Q: What does DFT (PBEsol) give for AlGaO3 (space group R3c) ((11-20) biaxial strain, ε_∥ = +2%, ε_⊥ = 0)?
A: The static permittivity is 14.1.

Q: What does DFT (PBE) give for Al6AsP2Sb3 (space group Cm) (+1.6% uniaxial strain along [001])?
A: The lattice constant a is 7.227 Å, the lattice constant b is 12.44 Å, the lattice constant c is 7.365 Å, the density is 3.544 g/cm³, the mean distance to the nearest neighbour is 2.493 Å and the shortest distance from P to its first shell of neighbours is 2.412 Å.

Q: What does PET-OMat-S (machine-learned potential) give for HfTaSi3Ge (space group Cm)?
A: The lowest optical phonon at the zone centre (negative if imaginary) is 61.26 cm⁻¹.

Q: What does MACE-MPA-0 (machine-learned potential) give for ordered Hf0.5Ti0.5Si0.5Ge0.5 (space group Pm) ((001)-plane biaxial strain: -1%)?
A: The energy relative to the unstrained cell is 2.682 meV/atom and the mean in-plane stress, positive in tension is -2.601 GPa.

Q: What does non-SCC DFTB (tight binding) give for β-Si3N4 (space group P63/m)?
A: The lowest optical phonon at the zone centre (negative if imaginary) is 132.6 cm⁻¹.

Q: What does r2SCAN+rVV10 give for GeSi2C3 (space group P3m1)?
A: The volume is 11.6 Å³/atom.

Task: estimate the MACE-MPA-0 (machine-learned potential) result for Hf4CdAlC2 (space group P-6m2).
Answer: elastic constant C44 66.20 GPa

Q: What does MACE-MPA-0 (machine-learned potential) give for PtPdSi2 (space group Pmn21)?
A: The volume is 15.0 Å³/atom.

Task: estimate the MACE-MPA-0 (machine-learned potential) result for Sr3Ru2SnO9 (space group P4/mmm) ((110)-plane biaxial strain: +2%).
Answer: energy relative to the unstrained cell 8.115 meV/atom and mean in-plane stress, positive in tension 4.874 GPa

Task: estimate the DFT-LDA result for In2Ge2O7 (space group Fd-3m) (remark: doubtful).
Answer: hole mass (harmonic mean over directions) 1.806 m_e

Q: What does PBE+D3(BJ) give for ScTaCl8 (space group P2) (under +2.25% shear between [010] and [100]) (remark: doubtful)?
A: The hole mass (harmonic mean over directions) is 2.163 m_e.

Q: What does DFT (PBEsol) give for t-ZrO2 (ε_[001] = -0.5%, uniaxial) (remark: doubtful)?
A: The hole mass (harmonic mean over directions) is 1.642 m_e.

Task: estimate the DFT (PBE) result for eta2-AlCu (space group C2/m).
Answer: density of states within about 0.2 eV of the Fermi level 0.198 states/eV per atom

Task: estimate the DFT (PBEsol) result for CrCoHgZn (space group P4mm) (at 8 GPa).
Answer: density of states within about 0.2 eV of the Fermi level 0.521 states/eV per atom, mean Fermi velocity 3.008 10⁵ m/s, spin polarisation near the Fermi level -14.49 % and largest spin moment on one atom 3.067 μB

Task: estimate the DFT (PBE) result for MnFeNi6 (space group P4/mmm) ((001)-plane biaxial strain: +1.6%).
Answer: volume 11.4 Å³/atom

Q: What does DFT-LDA give for Mg3In2GeO8 (space group Cm) (on the lattice of Cd3In2GeO8) (remark: doubtful)?
A: The hole mass (harmonic mean over directions) is 7.212 m_e.

Q: What does DFT (PBEsol) give for Sr2BiTaO6 (space group Pmm2) (at 4 GPa)?
A: The lattice constant a is 3.945 Å, the lattice constant b is 7.613 Å, the lattice constant c is 5.236 Å, the density is 6.981 g/cm³, the mean distance to the nearest neighbour is 2.080 Å and the shortest distance from Sr to its first shell of neighbours is 2.366 Å.

Q: What does PBEsol+U give for ordered Sn0.5Si0.5O2 (space group P-3m1) (fixed TiSiO4 cell)?
A: The calculated band gap is 2.47 eV.

Task: estimate the DFT (PBE) result for Ba2FeNbO6 (space group P4/mmm) (spins alternating (001) planes).
Answer: volume 13.7 Å³/atom

Task: estimate the DFT (PBEsol) result for VNiP (space group F-43m).
Answer: net moment 0.58 μB/atom

Experiment gives Ca2Ge (P63mc) a volume of 31.39 Å³/atom (diffraction).
Task: estimate the DFT (r2SCAN) result for Ca2Ge (space group Fm-3m).
Answer: volume 30.7 Å³/atom

In the lab, Fe0.333Co0.333Ni0.333 (alloy, Fm-3m) shows a saturation moment per atom of 1.702 μB (5 K, SQUID magnetometry).
Task: estimate the DFT (PBE) result for FeCoNi (space group I4mm).
Answer: net moment 1.64 μB/atom

Q: What does PBE+D2 give for rhombohedral MoS2 ((0001) biaxial strain, ε_∥ = -3%, ε_⊥ = 0)?
A: The calculated band gap is 0.76 eV.

Q: What does GW (G0W0@PBE) give for ordered Mg0.25Cd0.25Zn0.5O (space group Amm2)?
A: The calculated smallest direct gap is 1.606 eV.